Computed values

crystal	symmetry	method	result	expt.
Ga1 Mg1 Sc2	P4/mmm, no. 123	DFT (r2SCAN)	magnetic moment per atom 0.0 μ_B/atom	-
C3H5NO	P2_1/c, no. 14	r2SCAN+rVV10	electron DOS mass mde 7.4 m₀; effective density of states in the conduction band at 300 K 5e+20 per cm³; gap to the next-higher conduction band 0.00 eV; hole mass 16 m₀; valence-band density-of-states effective mass 17 m₀; valence band effective density of states Nv at 300 K 1.8e+21 per cm³	-
S1 Sn1	Fddd, no. 70	r2SCAN+rVV10	pressure derivative of the band gap -131 meV/GPa; computed band gap volume deformation potential 4.34 eV; computed V(∂Eg^dir/∂V) 4.45 eV; B 33.2 GPa	S1 Sn1 (Pnma): bulk modulus 38.68 GPa (polycrystal, 97% dense, ultrasonic speeds)
Ir3 La2 Ni1	R-3m, no. 166	DFT (r2SCAN)	La 5d PDOS at EF (states/eV/La atom) 0.37; La 4f PDOS at EF (states/eV/La atom) 0.058; Ni 3d PDOS at EF (states/eV/Ni atom) 0.66; Ir 5d PDOS at EF (states/eV/Ir atom) 0.48	-
Cl9 Hg1 Mn2 Rb3	P-3m1, no. 164	r2SCAN+U+rVV10	ΔHf -1.7 eV atom⁻¹	-
Hf1 Nb1 Zn1	Amm2, no. 38	DFT (r2SCAN)	unscreened free-carrier plasma energy ħω_p 3.37 eV; lowest unscreened intraband plasma energy over electric-field directions 2.54 eV; first (lowest) plasmon energy 17.18 eV; opaque-surface solar absorptance α_sol 40 %; daylight transmission at 10 nm thickness 20 %; hyperbolic bandwidth 0.00 eV	-
Cr8 Mn1	I4/mmm, no. 139	DFT (r2SCAN)	mean Bader basin volume V_Bader of Cr 13.1 Å3; mean Bader basin volume V_Bader of Mn 13.5 Å3	-
KNaB12H12	P1	hybrid DFT (HSE06)	computed minimum direct band gap 6.52 eV; bandgap calculated with spin–orbit coupling (SOC) 6.48 eV	-